Within DFT-LDA, ordered SnPbSe0.5Te1.5 (Cmmm) (remark: doubtful: it includes the strain energy of another functional's geometry) is found to have a heat of formation of -0.31 eV atom⁻¹.

intermetallic Mn2Fe2CoNi3 (Fmmm) was studied in PET-OMat-S (machine-learned potential) (remark: doubtful: the cells may differ in a second way, such as a distortion that only some of them made, so their differences needn't come from the stated change), where its Voigt–Reuss–Hill shear modulus equals 83.06 GPa, its VRH Young's modulus equals 203.8 GPa and its highest zone-center phonon frequency of the computed cell equals 312.8 cm-1.

In6AuNiCoPd (Pm) was studied in r2SCAN meta-GGA, where its unit cell dimension a equals 5.496 angstrom, its length of lattice vector b equals 4.503 angstrom, its lattice parameter c equals 7.806 angstrom, its calculated density equals 9.543 g/cm³, its mean NN distance equals 2.705 angstrom and its angle β between the conventional lattice vectors a and c equals 90.91 degrees.

Within EAM (force field), intermetallic NiAg5 (Cmmm) is found to have a lowest optical phonon frequency at Γ (imaginary shown as negative) of 97.11 cm-1.

Within r2SCAN meta-GGA, yttrium scandium aluminum nitride (Y3Sc3Al2N8) (R3m) (uniaxial strain ε = -1.5% along [1-100]) is found to have a volume of 11.7 Å³/atom.

Within r²SCAN+rVV10, Co2Ga2Se5 (P-3m1) (on the lattice of Mn2Ga2Se5) is found to have a theoretical energy gap of 0.00 eV.

Within r²SCAN+rVV10, Mn2GeBr6 (P-31c) is found to have a net spin moment of 1.11 μ_B/atom.

Within rev-vdW-DF2, Ga2B2N3As (P3m1) (pressure: 4 GPa) is found to have a D(E) averaged from about 0.2 eV below to about 0.2 eV above EF of 0.213 states/eV per atom.

hafnium vanadium oxide (HfVO4) (I4_1md) (uniaxial strain ε = +1% along [100]) was studied in GGA-PBEsol, where its net spin moment equals 0.17 μ_B/atom.

Within r2SCAN meta-GGA, ordered Sn0.45Ge0.15Si0.4 (C2) (uniaxial strain ε = +1% along [001]) is found to have a volume of 26.9 Å³/atom.

Within r²SCAN+rVV10, ordered Cs2Na0.5Li0.5BP2 (Cm) is found to have a heat of formation of -0.56 eV atom⁻¹.

In the lab, unstrained SrTiO3 (Pm-3m) shows a band gap of 3.2 eV (powder, photoelectrochemical photocurrent spectrum). Within DD-r²SCANH, cubic SrTiO3 (Pm-3m) (+2.4% biaxial strain in the (111) plane) is found to have a theoretical energy gap of 3.53 eV.

Within PET-OMat-S (machine-learned potential), Ti3Pt4 (I4/mmm) is found to have a Voigt–Reuss–Hill shear modulus of 57.01 GPa, a VRH Young's modulus of 154.1 GPa, an elastic tensor component C11 of 201.6 GPa, an elastic tensor component C12 of 163.6 GPa, an elastic tensor component C13 of 143.5 GPa and an elastic tensor component C33 of 258.1 GPa.

scandium palladium boride (ScPd3B) (Pm-3m) (in the unit cell of LaPd3B) was studied in GGA-PBEsol, where its D(E) averaged from about 0.2 eV below to about 0.2 eV above EF equals 0.779 states/eV per atom, its Voigt–Reuss–Hill shear modulus equals 11.47 GPa, its VRH Young's modulus equals 33.03 GPa, its elastic tensor component C11 equals 159.0 GPa, its elastic tensor component C12 equals 57.80 GPa and its elastic tensor component C44 equals 1.20 GPa.

Cd2Zn2Se3Te (P3m1) was studied in PBE0, where its energy at which optical absorption first reaches 10 per micrometre equals 3.677 eV, its power reflection coefficient at 589 nm equals 18.94 %, its index of refraction at 589 nm equals 2.540, its extinction coefficient at 589 nm equals 0.059, its index of refraction at 193 nm equals 2.477 and its extinction coefficient at 193 nm equals 2.020.

Within GGA-PBEsol, Y4STe5 (C2/m) is found to have a heat of formation of -1.44 eV atom⁻¹.